rhombohedral Bi2Se3 (space group R-3m) / HSE / calculated minimum direct band gap 0.560 eV [experimental value: band gap 0.3 eV (298 K)]
2H-CSi (space group P6$_{3}$mc), +1.6% (10$\bar{1}$0) biaxial strain / GW (G0W0@PBE) / calculated minimum direct band gap 4.898 eV [experimental value: unstrained CSi (cubic, F-43m): smallest direct gap 6.0 eV (300 K)]
Cl$_{3}$CsTl (space group Fm$\bar{3}$m) / LDA / calculated minimum direct band gap 0.966 eV
AsGaInP (space group R3m), -1% (0001) biaxial strain / HSE06@PBE / calculated minimum direct band gap 0.839 eV
InAlPAs (space group Pm), +3% uniaxial strain along [010] / mBJ / calculated minimum direct band gap 1.737 eV
MgZnO2 (space group R3m), +2.4% biaxial strain in the (0001) plane / GW (G0W0@PBE) / calculated minimum direct band gap 3.277 eV [experimental value: MgZnO2 (alloy, P63mc): band gap 4.5 eV (film)]
KRbY2Cd2As4 (space group Cm) / HSE06@PBE / calculated minimum direct band gap 1.384 eV
AlAs$_{3}$BGa (space group P3m1), +1.6% (0001) biaxial strain / GGA-PBE (remark: doubtful: the gap is so narrow that the bands may be crossed or inverted) / calculated minimum direct band gap 0.082 eV
InNaTe$_{2}$ (space group I4/mcm), at 0.5 gigapascals / GGA-PBEsol / calculated minimum direct band gap 0.712 eV
ordered InAl0.5Ga0.5O3 (space group R3) / PBE+D3(BJ) / calculated minimum direct band gap 1.996 eV
theta-Al$_{2}$O$_{3}$, +0.8% (001) biaxial strain / GGA-PBEsol / calculated minimum direct band gap 4.658 eV [experimental value: unstrained Al2O3 (sapphire, R-3c): band gap 9.0 eV]
SSeSn, 2D slab, strained +3% along both in-plane axes / HSE06@PBE / calculated minimum direct band gap 2.058 eV
HfO$_{4}$Zr (space group I$\bar{4}$m2) / GW (G0W0@PBE) / calculated minimum direct band gap 6.211 eV
Mo$_{4}$SSe$_{7}$ (space group Pm), ε_[100] = -1.2%, uniaxial / rVV10 / calculated minimum direct band gap 1.006 eV
In4GaAlP6 (space group Cm), +3.38% shear strain between [001] and [010] / GGA-PBEsol / calculated minimum direct band gap 0.881 eV
LaNaO$_{6}$Ti$_{2}$ (space group I$\bar{4}$2m) / PW91 / calculated minimum direct band gap 2.137 eV
Bi$_{2}$MgO$_{6}$Sn (space group Cm) / optB86b-vdW / calculated minimum direct band gap 3.090 eV
LiNa$_{3}$Nb$_{4}$O$_{12}$ (space group C2), +1.5% (001) biaxial strain / HSE06@PBE / calculated minimum direct band gap 5.786 eV
alpha-CsCl (space group Pm-3m), +0.75% biaxial strain in the (001) plane / GGA-PBE / calculated minimum direct band gap 4.949 eV [experimental value: unstrained CsCl (Pm-3m): band gap 8.3 eV]
Ga$_{5}$InP$_{6}$ (space group Cm) / r2SCAN+D3(BJ)-ATM / calculated minimum direct band gap 1.774 eV
ScPb2NbO6 (space group Amm2), -1% biaxial strain in the (001) plane / PBE0 / calculated minimum direct band gap 4.486 eV [experimental value: unstrained ScPb2NbO6 (alloy, Pm-3m): band gap 3.2 eV (optical absorption edge)]
AgI$_{3}$Na$_{2}$ (space group P$\bar{3}$m1), (0001)-plane biaxial strain: +1.6%, cell clamped out of plane / HSE06@PBE / calculated minimum direct band gap 3.530 eV
As$_{4}$S$_{3}$Se$_{3}$, 2D slab, strained +2% along both in-plane axes / HSE06@PBE / calculated minimum direct band gap 1.560 eV
MgZnSe2 (space group P3m1), +1.5% uniaxial strain along [0001] / HSE06@PBE / calculated minimum direct band gap 2.612 eV